Computed values

Calculations on Cu4CdHgSn2Te8 (Amm2) (at 2 GPa) with r2SCAN meta-GGA yield a longest distance from Cu to its first shell of neighbours of 2.554 Å and a change in volume of -3.685 %.

Calculations on CuLaSe₂ (P6₃/mmc, no. 194) with DD-RSH-CAM yield an onset of strong absorption (10 per μm) of 4.130 eV, a reflectance at 589 nm of 14.37 %, a refractive index at 589 nm of 2.221, an extinction coefficient at 589 nm of 0.000, a refractive index at 193 nm of 2.296 and an extinction coefficient at 193 nm of 1.410.

With HSEsol, we obtain for Ti₂U (Fd3̄m, no. 227) a density of states within about 0.2 eV of the Fermi level of 1.193 states/eV per atom.

With r2SCAN meta-GGA, we obtain for TiPdGe (Pnma) (at 10 GPa) a volume of 14.7 Å³ per atom. Measurements on TiPdGe (P-62m) at ambient pressure find a volume of 15.52 Å³/atom (293 K, diffraction).